First-principles data

## PdPt₃Si₄ (space group Pm, #6)
PET-OMAD-S (machine-learned potential) results
ΔEf: -0.7 eV/atom

## Ta₂HfSi₆ (space group C222, #21)
PBEsol results
ΔEf: -0.6 eV/atom

## ordered ZnSe₀.₅S₀.₅ (space group P6₃mc, #186)
SevenNet-0 (machine-learned potential) results
ΔEf: -0.8 eV/atom

## Al₂NP (space group P-3m1, #164)
rVV10 results
ΔEf: -0.4 eV/atom

## TaLuO₄ (space group P-4m2, #115)
r²SCAN results
remark: doubtful: it includes the strain energy of another functional's geometry
ΔEf: -3.4 eV/atom

## Sn₅Li₁₃ (space group P-3m1, #164)
r²SCAN results
ΔEf: -0.4 eV/atom

## PtCo (space group Pm-3m, #221)
r²SCAN results
ΔEf: -0.1 eV/atom
measured: PtCo (P4/mmm): formation enthalpy -25 kJ/mol (thermochemical compilation)

## TiZr₂Pb₃O₉ (space group Amm2, #38)
PBE results
ΔEf: -2.4 eV/atom

## NbAs (space group Fm-3m)
LDA results
ΔEf: -0.3 eV/atom

## NiAs-type SnCu
PET-OMat-S (machine-learned potential) results
ΔEf: 0.0 eV/atom

## V₃SnLi₂O₈ (space group Cc, #9)
PBE+U results
ΔEf: -2.4 eV/atom

## K₆CO (space group P-6m2, #187)
MACE-MPA-0 (machine-learned potential) results
ΔEf: 0.3 eV/atom

## Zr₄MoN₅ (space group Immm, #71)
PBEsol results
ΔEf: -1.6 eV/atom

## cubic ZrPbO₃ (space group Pm-3m, #221)
PBE results
ΔEf: -2.4 eV/atom

## ZrHfSi₂O₈ (space group I-4, #82)
PBEsol results
remark: doubtful: it includes the strain energy of another functional's geometry
ΔEf: -3.2 eV/atom

## HfZrCN (space group P4/mmm)
BLYP results
ΔEf: -1.4 eV/atom

## spinel Zr₃N₄
PET-OMat-S (machine-learned potential) results
ΔEf: -1.6 eV/atom

## VHf₃S₈ (space group P2/m, #10)
r2SCAN+rVV10 results
remark: doubtful: it includes the strain energy of another functional's geometry
ΔEf: -1.6 eV/atom

## MoTeO₆ (space group Pmn2₁, #31)
LDA results
remark: doubtful: it includes the strain energy of another functional's geometry
ΔEf: -1.5 eV/atom

## Cd3GeS4 (space group R3m)
PBEsol results
ΔEf: -0.5 eV/atom

## AgCo (space group Pm-3m, #221)
PBE results
ΔEf: 0.5 eV/atom

## LiNbS3 (space group R3c)
r2SCAN+rVV10 results
remark: doubtful: it includes the strain energy of another functional's geometry
ΔEf: -1.2 eV/atom

## AuIn₂Cl₃ (space group P-3m1, #164)
PBE results
remark: doubtful: it includes the strain energy of another functional's geometry
ΔEf: -0.5 eV/atom

## Sn₂GeSiO₈ (space group Pm, #6)
SCAN results
remark: doubtful: it includes the strain energy of another functional's geometry
ΔEf: -2.1 eV/atom

## Al₅Ga₂InN₈ (space group P-42m, #111)
LDA results
remark: doubtful: it includes the strain energy of another functional's geometry
ΔEf: -1.3 eV/atom

## Ir6PtNi (space group P-6m2)
PBEsol results
ΔEf: 0.2 eV/atom

## Cu₂AgCo₅ (space group Pm, #6)
MACE-MPA-0 (machine-learned potential) results
ΔEf: 0.2 eV/atom

## MnCd₃Se₄ (space group Pmm2, #25)
MACE-MPA-0 (machine-learned potential) results
ΔEf: -0.6 eV/atom

## Bi₄Pd₄CaBa (space group I4/mmm, #139)
vdW-DF-C09 results
remark: doubtful: it includes the strain energy of another functional's geometry
ΔEf: -0.4 eV/atom

## SrCdHf2O6 (space group Fm-3m)
SCAN results
ΔEf: -3.1 eV/atom

## TaNbBi2 (space group Cm)
r²SCAN results
ΔEf: 0.4 eV/atom

## MoTaTi₂Se₈ (space group Pmm2, #25)
LDA results
ΔEf: -0.9 eV/atom